First-principles data

Within GGA-PBE, NaCl-type HoBi ([110]–[001] shear strain: +1.5%) is found to have a total magnetic moment per atom of 1.87 Bohr magnetons per atom.
L10 NiFe in P4/mmm (started as P4/mmm) was studied in GGA-PBE, where its total magnetic moment per atom equals 1.58 Bohr magnetons per atom. As measured, NiFe (alloy, Fm-3m) has a saturation moment per atom of 1.64 μB (magnetic induction).
MnFeNi6 in P4/mmm, no. 123 (ε_biax = +2% in the (001) plane) was studied in RPBE, where its total magnetic moment per atom equals 1.27 Bohr magnetons per atom.
MnPd3O4 in Pm-3n, no. 223 was studied in PBE+U, where its total magnetic moment per atom equals 0.00 Bohr magnetons per atom.
Within LDA (VWN), CoAl in R-3m (+1% biaxial strain in the (0001) plane) is found to have a total magnetic moment per atom of 0.23 Bohr magnetons per atom.
MnFePd6 in P4/mmm, no. 123 was studied in GGA-PBEsol, where its total magnetic moment per atom equals 1.09 Bohr magnetons per atom.
TiVO4 in Pc, no. 7 (ε_biax = +1.5% in the (010) plane) was studied in PW91, where its total magnetic moment per atom equals 0.17 Bohr magnetons per atom.
HfZrCrN3 in I4mm, no. 107 was studied in r²SCAN, where its total magnetic moment per atom equals 0.47 Bohr magnetons per atom.
Within HSE, an ultrathin sheet of VS2 (under an in-plane biaxial strain of +3%) is found to have a total magnetic moment per atom of 0.33 Bohr magnetons per atom.
MnRu3 in P2/m (on the lattice of MnFe3) was studied in WC, where its total magnetic moment per atom equals 0.43 Bohr magnetons per atom.
MnFeTiO5 in Cm, no. 8 was studied in HSE, where its total magnetic moment per atom equals 0.00 Bohr magnetons per atom.
IrCo5 in C2/m (+1.5% uniaxial strain along [100]) was studied in LDA, where its total magnetic moment per atom equals 1.22 Bohr magnetons per atom.
CsCl-type GdAg in Pm-3m, no. 221 was studied in PBEsol+U, where its total magnetic moment per atom equals 3.78 Bohr magnetons per atom.
Within revPBE, TiTaO4 in I-4m2, no. 119 (uniaxial strain ε = +2% along [100]) is found to have a total magnetic moment per atom of 0.13 Bohr magnetons per atom.
Within GGA-PBE, LaCo4Ni6Ge2 in P4/nmm, no. 129 is found to have a total magnetic moment per atom of 0.53 Bohr magnetons per atom.
Within GGA-PBEsol, ordered Ni3Ga0.5Al0.5 in P4/mmm, no. 123 (ε_biax = +2% in the (001) plane) is found to have a total magnetic moment per atom of 0.17 Bohr magnetons per atom.
Fe2Ni in C2/m was studied in GGA-PBE, where its total magnetic moment per atom equals 1.89 Bohr magnetons per atom.
VNbO4 in Cmmm, no. 65 (at p = 4 GPa) was studied in AM05, where its total magnetic moment per atom equals 0.30 Bohr magnetons per atom.
Within GGA-PBE, CoSi in Pmmn, no. 59 is found to have a total magnetic moment per atom of 0.22 Bohr magnetons per atom.
Within GGA-PBE, Al3Co4 in R-3m, no. 166 (using the Fe3Co4 cell parameters) is found to have a total magnetic moment per atom of 0.20 Bohr magnetons per atom.
tetragonal BiFeO3 (ε_biax = +1.6% in the (001) plane) was studied in LDA+U, where its total magnetic moment per atom equals 0.00 Bohr magnetons per atom. In the lab, BiFeO3 (perovskite) shows a saturation moment per atom of 0.01 μB (in a saturating field, 5 K, weak ferromagnetism of canted antiferromagnet, epitaxial film, SQUID magnetometry).
SrV2P4O14 in P-1, no. 2 was studied in r²SCAN, where its total magnetic moment per atom equals 0.19 Bohr magnetons per atom.
Within LDA, Mn3Co in Cmmm, no. 65 (remark: doubtful) is found to have a total magnetic moment per atom of 0.70 Bohr magnetons per atom.
Mn4Al11 in P-1, no. 2 (ε_biax = +3.6% in the (100) plane) was studied in GGA-PBE, where its total magnetic moment per atom equals 0.18 Bohr magnetons per atom.